First-principles data

Task: estimate the MACE-MPA-0 (machine-learned potential) result for CaLa2P4Ti in P2/m.
Answer: bulk modulus K 73 GPa

Task: estimate the r2SCAN meta-GGA result for MgO3V in Cmcm (-3% biaxial strain parallel to (010)).
Answer: atomic volume 13.4 Å³/atom
Experiment gives unstrained MgO3V (Cmmm) a volume of 13.88 Å³/atom (diffraction).

Task: estimate the HSE06 hybrid DFT result for CrAs2Se6 in R3.
Answer: highest spin magnetic moment among all atomic sites 3.030 μB

Q: What does HSE06 hybrid DFT give for L12 Fe3Ga in Pm-3m (-1.5% strain applied along the [111] axis)?
A: The electronic density of states near the Fermi level (within about 0.2 eV) is 0.359 states/eV per atom, the electron spin polarization in an energy window around E_F is -32.34 % and the highest spin magnetic moment among all atomic sites is 2.818 μB.
In experiments on unstrained Fe3Ga (Fm-3m), the ordered moment is 1.5 μB (for Fe, 298 K, site A).

Task: estimate the r2SCAN meta-GGA result for HfZrSi4C6 in Cm (+2% biaxial strain in the (001) plane).
Answer: atomic volume 12.3 Å³/atom

Task: estimate the DFT-LDA result for C2N2Se in Cmce (at 8 GPa).
Answer: atomic volume 14.1 Å³/atom
As measured, C2N2Se (Pbca) at ambient pressure has a volume of 20.38 Å³/atom (diffraction).

Task: estimate the r2SCAN meta-GGA result for C4MoSi2Zr in P3m1 (P3m1 chemical order, 10% hetero-pairs).
Answer: energy relative to the P3m1 ordering with 40% unlike pairs -102.6 meV atom⁻¹

Task: estimate the DFT (PBEsol) result for CuIr4NiW2 in P4/nmm.
Answer: atomic volume 13.7 Å³/atom